Calculated properties

With DFT (PBEsol), we obtain for Zr5HfN6 (#12) (uniaxial strain ε = +1.5% along [010]) a V/N of 11.8 Å3/atom.

Calculations on Al4O5 (#63) (external pressure of 2.5 GPa) with MACE-MPA-0 (machine-learned potential) yield a V/N of 10.6 Å3/atom.

Calculations on CuPt-ordered In0.5Ga0.5Sb (+2% isotropic strain within the (11-20) plane) with PET-OMat-S (machine-learned potential) yield a V/N of 34.2 Å3/atom.

With PET-OMat-S (machine-learned potential), we obtain for HfMn3Fe3Ge6 (P2) a V/N of 14.0 Å3/atom.

With DFT (PBEsol), we obtain for Ga5InN6 (#8) (-0.5% isotropic strain within the (001) plane) a V/N of 11.9 Å3/atom.

Calculations on Ge3SeTe2 (#12) with SCAN yield a V/N of 24.8 Å3/atom.

Calculations on WHfS5 (#107) with PET-MAD-S 1.6 (machine-learned potential) yield a V/N of 34.1 Å3/atom.

Experiment gives Mo3Si (Pm-3n) a volume of 14.64 Å³/atom (diffraction). Calculations on A15 trimolybdenum silicide (#223) with DFT (PBEsol) yield a V/N of 14.5 Å3/atom.